| Crystal | Space group | Theory | Volume [Å³/atom] | expt. |
|---|---|---|---|---|
| tetragonal AuTa | P4/mmm, no. 123 | PET-OMat-S (machine-learned potential) | 17.6 | - |
| B2 RuAl | Pm$\bar{3}$m, no. 221 | DFT-PBEsol | 13.2 | volume 13.39 Å³/atom (diffraction) |